Simulation summary

r²SCAN+rVV10 predicts that Cs$_8$AgCu$_{16}$V$_7$Se$_{32}$ in P1 (remark: the magnetic order is undecided) has a largest local moment of 0.23 μB, a magnetic polarization J of 0.01 T and a min(E$_{non}$-FM) − E$_{FM}$ of 0.0 meV per magnetic atom. derived from HSE06, and from the study of self-trapping (r²SCAN, with the carrier's self-interaction removed), with any spin-orbit correction predicts that ordered Hf$_{0.75}$Zr$_{0.25}$O$_2$ in P1 has a theoretical energy gap, corrected for any spin-orbit coupling, minus the depth of the self-trapped electron state below the CBM of 4.41 eV. HSE06 predicts that potassium copper zirconium sulfide (KCuZrS$_3$) in Cmcm has a theoretical electronic band gap of 1.47 eV. Measurements on it find an optical gap of 1.4 eV (at an unstated temperature, by diffuse reflectance, on a powder). the study of a defect (r²SCAN+rVV10, against HSE06's band edges) predicts that Na on the Ge site in ordered GeSe$_{0.25}$S$_{0.75}$ in P$\bar{1}$ has a defect formation energy at mid-gap under the most favorable growth conditions of 0.15 eV. HSE06 predicts that NiC$_6$ON$_2$H$_4$Cl$_2$ in P2/c has a theoretical electronic band gap of 2.46 eV. r2SCAN gives Ba2Cu2O3 in C2/m a ρ of 5.05 g/cm^3, a decomposition energy (negative if stable) of 41 meV/atom and a cohesive energy of 4.75 eV/atom. r2SCAN predicts that Ba2DyCu2CoO7 in Ima2 (remark: 4f levels left out) has a theoretical electronic band gap of 0.00 eV. r²SCAN+U predicts that magnesium vanadium oxide (Mg$_2$V$_3$O$_9$) in Cc has a bulk elastic modulus of 71 GPa. r²SCANh gives cubic PbZrO3 in Pm-3m a theoretical min. direct gap of 3.52 eV, a ρ of 8.05 g/cm^3 and a decomposition energy (negative if stable) of 100 meV/atom. Measurements on PbZrO3 (Pm-3m) find a density of 7.9826 g/cm³ (cubic perovskite, 520 K, X-ray density from lattice constant). r²SCAN+U predicts that MgV4O9 in P4/n has a mean atomic volume of 11.5 Å^3/atom. r2SCAN predicts that pyrochlore Ho$_2$Pt$_2$O$_7$ has a heat of formation of -2.27 eV/atom. r2SCAN gives RhSi$_{31}$B$_{16}$P$_{16}$ in C2 a heat of formation of -0.19 eV/atom.